[DFT (r2SCAN)] aluminum tantalate (P2/c, monoclinic): atomic volume = 10.0 Å³ per atom [experiment: AlTaO4 (C2/m): volume 11.73 Å³/atom (diffraction)]
[hybrid DFT (HSE06)] Cu2ZnSiSe2S2 (C2): formation energy from the elements = -0.62 eV/atom
[r2SCAN+rVV10] BaCuSeF (P4/nmm), (101) surface: surface energy γ = 0.63 J/m^2
[DFT (r2SCAN)] LaAg2Al3 (P6/mmm, hexagonal), neutral aluminum vacancy (V(Al)): vacancy-induced change in total magnetic moment = 0.00 μ_B
[r2SCAN, harmonic] ZnTi4N3 (P63/mmc, hexagonal): softest optical mode frequency at the Γ point (r2SCAN, negative for an unstable mode) = 54 cm-1, ω_max(Γ) (r2SCAN, no LO-TO splitting) = 594 cm-1, lowest cell-doubling phonon frequency (r2SCAN, negative if imaginary) = 32 cm-1, largest-magnitude imaginary frequency in the r2SCAN phonon spectrum (shown as negative, 0 if none) = -25 cm-1, maximum phonon wavenumber at the r2SCAN level = 617 cm-1
[DFT (r2SCAN)] (100)-oriented NiGeSb surface (Pbca, orthorhombic), NM calculation: vacuum work function = 4.55 eV
[DFT (r2SCAN)] InTa2Se2S2 (Imm2, orthorhombic): magnetization M = 0.00 μB/atom
[HSEsol] Ba2Sn3O8 (C2/m, monoclinic): formation energy from the elements = -2.19 eV/atom